{"compound": "Ag6HfMg3Ti2", "space_group": "Cmmm, No. 65", "system": "uniaxial strain ε = -2% along [100]", "method": "MS-PBEl", "density of states within about 0.4 eV of the Fermi level [states/eV per atom]": 0.578, "spin polarisation near the Fermi level [%]": 16.84, "largest spin moment on one atom [μB]": 1.012}
{"compound": "C5Hf3In2NY", "space_group": "P1, No. 1", "method": "WC", "density of states within about 0.4 eV of the Fermi level [states/eV per atom]": 0.390}
{"compound": "Al2GaGeRhSc3Sn", "space_group": "Ima2, No. 46", "method": "r2SCAN+rVV10", "density of states within about 0.4 eV of the Fermi level [states/eV per atom]": 0.332}
{"compound": "ordered HfSe1.75Te0.25", "space_group": "P3m1, No. 156", "method": "DFT (LDA)", "density of states within about 0.4 eV of the Fermi level [states/eV per atom]": 0.188}
{"compound": "Ag2Ge3HgYb3", "space_group": "Cm, No. 8", "method": "MS-PBEl", "density of states within about 0.4 eV of the Fermi level [states/eV per atom]": 0.487}
{"compound": "Cr5TlV6", "space_group": "Immm, No. 71", "method": "DFT-HSE06", "remark": "doubtful: the average over energy may be far from the value at the Fermi level itself, and can even change the other way", "density of states within about 0.4 eV of the Fermi level [states/eV per atom]": 0.549}
{"compound": "Al6TaV", "space_group": "Cmmm, No. 65", "system": "under biaxial strain of +2% in the (010) plane", "method": "DFT-r2SCAN", "density of states within about 0.4 eV of the Fermi level [states/eV per atom]": 0.207, "mean in-plane stress, positive in tension [GPa]": 6.435}
{"compound": "Ga7P3AsSb3", "space_group": "Imm2", "system": "on the lattice of In7P3AsSb3", "method": "OFR2", "remark": "doubtful: the cells may differ in a second way, such as a distortion that only some of them made, so their differences needn't come from the stated change", "density of states within about 0.4 eV of the Fermi level [states/eV per atom]": 0.523}
{"compound": "Pt3O8", "space_group": "R-3", "system": "+1% biaxial strain in the (0001) plane", "method": "revTPSS", "density of states within about 0.4 eV of the Fermi level [states/eV per atom]": 0.642}
{"compound": "In2Pt", "space_group": "I4/mcm, No. 140", "method": "LDA (VWN)+SOC", "density of states within about 0.4 eV of the Fermi level [states/eV per atom]": 0.413}
{"compound": "CrTaW", "space_group": "P-4m2, No. 115", "method": "BLYP", "density of states within about 0.4 eV of the Fermi level [states/eV per atom]": 0.964}
{"compound": "Cu2SiTe4Zn", "space_group": "Aem2, No. 39", "method": "DFT-r2SCAN", "density of states within about 0.4 eV of the Fermi level [states/eV per atom]": 0.185}
{"compound": "Fe13Ge3", "space_group": "Pm-3m, No. 221", "method": "DFT-r2SCAN", "density of states within about 0.4 eV of the Fermi level [states/eV per atom]": 0.637, "spin polarisation near the Fermi level [%]": -44.73, "largest spin moment on one atom [μB]": 2.882}
{"compound": "CdIn4MgY6", "space_group": "P4/mmm, No. 123", "method": "DFT-PBEsol", "density of states within about 0.4 eV of the Fermi level [states/eV per atom]": 0.673, "shear modulus (Hill average) [GPa]": 29.64, "Young's modulus (Hill average) [GPa]": 76.61, "elastic constant C11 [GPa]": 78.46, "elastic constant C12 [GPa]": 50.91, "elastic constant C13 [GPa]": 54.36}
{"compound": "Mo2Re2S5Te3", "space_group": "P3m1, No. 156", "method": "HSE06+D3(BJ)", "density of states within about 0.4 eV of the Fermi level [states/eV per atom]": 0.315}
{"compound": "WVSi4C6", "space_group": "P3m1", "method": "DFT-HSE06", "density of states within about 0.4 eV of the Fermi level [states/eV per atom]": 0.205}
{"compound": "In12Mn", "space_group": "Im-3, No. 204", "system": "pressurized to 2 GPa", "method": "DFT (LDA)", "density of states within about 0.4 eV of the Fermi level [states/eV per atom]": 0.526, "spin polarisation near the Fermi level [%]": -19.08, "largest spin moment on one atom [μB]": 3.310}
{"compound": "MnNi2PtW2", "space_group": "P4mm, No. 99", "method": "SOGGA", "density of states within about 0.4 eV of the Fermi level [states/eV per atom]": 0.909, "largest spin moment on one atom [μB]": 2.672}
{"compound": "Ag9Al5Cd", "space_group": "R3, No. 146", "method": "BLYP", "density of states within about 0.4 eV of the Fermi level [states/eV per atom]": 0.295}
{"compound": "S10V4Zr", "space_group": "P-3m1, No. 164", "method": "TASK", "density of states within about 0.4 eV of the Fermi level [states/eV per atom]": 0.410, "spin polarisation near the Fermi level [%]": 92.20, "largest spin moment on one atom [μB]": 1.392}
{"compound": "Al4Co8HfNb3", "space_group": "Pm-3m, No. 221", "method": "DFT-r2SCAN", "density of states within about 0.4 eV of the Fermi level [states/eV per atom]": 0.318, "spin polarisation near the Fermi level [%]": 84.82, "largest spin moment on one atom [μB]": 1.091}
{"compound": "Co3Ni4RuSi4", "space_group": "P-1, No. 2", "system": "under biaxial strain of -2% in the (100) plane", "method": "r2SCAN+SOC", "density of states within about 0.4 eV of the Fermi level [states/eV per atom]": 0.737}
{"compound": "MoSe8Ti2V", "space_group": "Pmm2, No. 25", "method": "DFT (LDA)", "density of states within about 0.4 eV of the Fermi level [states/eV per atom]": 0.527}
{"compound": "BaO6RuTi", "space_group": "P-31m, No. 162", "system": "pressurized to 3 GPa", "method": "OFR2", "density of states within about 0.4 eV of the Fermi level [states/eV per atom]": 0.747}
{"compound": "Pb2CdSnTe4", "space_group": "Cccm", "method": "DFT-HSE06", "density of states within about 0.4 eV of the Fermi level [states/eV per atom]": 0.040}
{"compound": "AlAu6Pd", "space_group": "P4/mmm, No. 123", "method": "DFT-PBEsol", "density of states within about 0.4 eV of the Fermi level [states/eV per atom]": 0.341}
{"compound": "VAu4", "space_group": "C2/m", "system": "+1% biaxial strain in the (100) plane", "method": "DFT (LDA)", "density of states within about 0.4 eV of the Fermi level [states/eV per atom]": 0.799, "largest spin moment on one atom [μB]": 2.109, "observed": "unstrained VAu4 (I4/m): ordered moment = 1 μB (for V, pulsed-field magnetization)"}
{"compound": "Co3Ni6PdPt2", "space_group": "Pmm2, No. 25", "method": "DFT-PBEsol", "density of states within about 0.4 eV of the Fermi level [states/eV per atom]": 1.353, "spin polarisation near the Fermi level [%]": -65.78, "largest spin moment on one atom [μB]": 1.831}
{"compound": "AuGa2PdZr2", "space_group": "P-3m1, No. 164", "system": "P-3m1 atomic arrangement with 38% mixed pairs", "method": "DFT-PBEsol", "density of states within about 0.4 eV of the Fermi level [states/eV per atom]": 0.627}
{"compound": "B2MoPd", "space_group": "Pnma, No. 62", "method": "SG4", "density of states within about 0.4 eV of the Fermi level [states/eV per atom]": 0.260}
{"compound": "Sc8AsP3Sb4", "space_group": "I4/mmm", "method": "DFT-HSE06", "density of states within about 0.4 eV of the Fermi level [states/eV per atom]": 0.100}
{"compound": "Zr5NbC5", "space_group": "C2/m", "method": "r2SCAN+D3(BJ)-ATM", "density of states within about 0.4 eV of the Fermi level [states/eV per atom]": 0.313}